First-principles data

Task: estimate the r²SCAN+rVV10 result for ZrTa2S6 (space group P-31m).
Answer: B_0 45 GPa

Q: What does DFT-r2SCAN give for GaGe2Si4As (space group C2/m)?
A: The B_0 is 80 GPa.

Task: estimate the r²SCAN+rVV10 result for IrSiSe (space group P21/c).
Answer: B_0 162 GPa

Q: What does DFT-PBEsol give for Mo5Ge2As2 (space group C2/m)?
A: The B_0 is 163 GPa.

Task: estimate the DFT-r2SCAN result for Sn5GeSi2 (space group I-4).
Answer: B_0 55 GPa

Task: estimate the r²SCAN+U result for VO(SO4) (space group C2).
Answer: B_0 53 GPa

Q: What does r²SCAN+U give for MgVO2 (space group P4mm)?
A: The B_0 is 177 GPa.

Q: What does r²SCAN+rVV10 give for NbVTe2Cl6O2F8 (space group Cm)?
A: The B_0 is 20 GPa.

Q: What does r²SCAN+rVV10 give for Hg2Zn3Se5 (space group P21)?
A: The B_0 is 61 GPa.

Q: What does DFT-r2SCAN give for DyCdGa (space group P63mc)?
A: The B_0 is 74 GPa.

Q: What does DFT-r2SCAN give for CaSe2 (space group Pa-3)?
A: The B_0 is 41 GPa.

In experiments on FeAsS (P21/c), the bulk modulus is 123 GPa (powder, synchrotron X-ray diffraction in a diamond anvil cell to 28.2 GPa).
Q: What does r²SCAN+rVV10 give for arsenopyrite FeAsS?
A: The B_0 is 157 GPa.